| crystal | space group | case | lab value | method | remark | result |
|---|---|---|---|---|---|---|
| Hf₄ZrS₅Se₅ | #8 | freestanding sheet, 2-layer-thick film | - | vdW-DF-C09 | - | theoretical smallest direct gap 0.663 eV |
| In₂Ti₂O₇ (indium titanium oxide) | #12 | H_O defect (2-fold site), substitution level 1/21 | - | PBEsol+DMFT | - | largest lasting moment of a d shell in the paramagnet 0.040 μB; largest instantaneous moment of a d shell 1.141 μB |
| K₂H₆SnO₆ | #148 | neutral V_H defect, 60-site supercell | - | DFT (PBEsol) | doubtful: the cell isn't fully relaxed | theoretical widest gap near the Fermi level 2.940 eV; theoretical gap between filled and empty levels 0.709 eV |
| TiSn₃SAsSe₆ | #8 | short dopant–dopant distance | - | HSE06+D3(BJ) | doubtful: it includes the strain energy of another functional's geometry | interaction energy of the pair (negative for attraction) -0.701 eV |
| Ag2B2SSe3 | P1 | - | - | DFT (r2SCAN) | - | formation energy -0.18 eV/atom |
| Ca₂Rh₃CuSb₄ (calcium rhodium copper antimonide) | #21 | Na_Ca defect, substitution level 1/6 | - | r²SCAN+SOC | - | density of states within about 0.4 eV of the Fermi level 0.517 states/eV per atom |
| In2TeS | Ima2 | - | - | DFT (PBEsol) | doubtful: the cell and its end members may not have kept one structure | energy of mixing from InTe and InS in the I4/mcm structure 25.95 meV/atom |
| Cu2HgSnS4 | I-42m | Pt substituting for Cu, 1 in 10 | undoped Cu2HgSnS4 (I-42m): band gap 0.83 eV (powder, UV/Vis/NIR diffuse reflectance) | hybrid DFT (HSE06) | - | theoretical widest gap near the Fermi level 0.451 eV; theoretical gap between filled and empty levels 0.000 eV |
| Ca₂Au₃Ag intermetallic | #69 | - | - | DFT (r2SCAN) | - | density 9.444 g/cm³; mean distance to the nearest neighbour 2.871 Å; lattice constant a 7.187 Å; lattice constant b 9.412 Å; lattice constant c 16.20 Å; mean distance from Ca to its 12 nearest neighbours 3.250 Å |
| TiVMoCo | P4mm | (110) surface, 10.6 Å film | - | OFR2 | - | work function 4.36 eV |
| ZrMoWO₈ (zirconium molybdenum tungsten oxide) | #156 | - | - | rev-vdW-DF2 | - | formation energy -2.56 eV/atom |
| CdZn₄S₂Se₃ | #160 | - | - | hybrid DFT (HSE06) | - | lattice constant a 4.015 Å; lattice constant c 49.31 Å; density 4.884 g/cm³; mean distance to the nearest neighbour 2.416 Å; shortest distance between two atoms 2.339 Å |
| B11 TiAg | - | Sb_Ti defect, substitution level 1/16 | - | DFT (LDA) | - | density of states within about 0.4 eV of the Fermi level 0.669 states/eV per atom |
| PdIn₂ intermetallic | #140 | (100) face, 13.1 Å thick layer | - | v2-sregTM | - | density of states within about 0.2 eV of the Fermi level 0.423 states/eV per atom |
| TaNb₃Se₃S₃ | #6 | - | - | DFT (r2SCAN) | - | transverse speed of sound in a polycrystal 2.645 km/s; elastic Debye temperature 325.2 K |
| Sc2MnPt9 | P4/mmm | neutral Mn-on-Sc antisite, 24-atom cell | - | DFT (PBEsol) | - | density of states within about 0.4 eV of the Fermi level 0.738 states/eV per atom; spin polarisation near the Fermi level 23.78 %; net spin moment of the cell 11.87 μB; largest spin moment on one atom 3.788 μB |